First-principles data

Compound  Space group  Case  Method  Remark  Computed bandgap [eV]  observed
AgAlTe2  Cm  -  DFT-PBEsol  doubtful: it relaxed to a cell whose proportions differ from the given one's by over 8%  0.00  AgAlTe2 (chalcopyrite, I-42d): band gap = 2.27 eV (direct)
CSe2  No. 60  -  DD-r2SCANH  -  4.23  -
CoSb2O6  No. 162  -  DFT-r2SCAN  -  1.19  CoSb2O6 (P42/mnm): optical gap = 1.82 eV (powder, UV-visible spectroscopy)
VLuO3  No. 62  15 GPa  DFT-HSE06  doubtful  2.19  -
Rb2MnCl4  I4/mmm  -  DFT-HSE06  -  3.95  -
Pd8Mn  No. 139  spin-unpolarized  HSE12s  -  0.00  -
Cu8Mg  No. 139  fixed MgZn8 cell  DFT-HSE06  -  0.00  -
MnNi2Sb  P4/mmm  on the lattice of MnNi2As  DFT-r2SCAN  -  0.00  -
ordered HfSe0.5Te0.25S1.25  No. 8  -  GW (G₀W₀@r2SCAN)  -  1.35  -
MnMg3O4  No. 65  fixed Mg3CuO4 cell  PBEsol+DMFT  -  4.37  -
V2CaO6  No. 12  ε_biax = +2.4% in the (001) plane  DD-r2SCANH  -  5.49  -
Cr3Pb2As2O2  No. 119  ε_biax = -2% in the (001) plane  DFT-r2SCAN  doubtful: it relaxed to a cell whose proportions differ from the given one's by over 8%  0.00  -
Ti2WTaC4  No. 12  -  DFT-r2SCAN  -  0.00  -
ordered Ta0.3Nb0.7  No. 12  ε_biax = -0.5% in the (010) plane  DFT-r2SCAN  -  0.00  -
Ca2GeF8  No. 12  -  evGW0@r2SCAN  -  10.80  -
CH4N2Se  No. 129  2 GPa  rev-vdW-DF2  -  3.54  -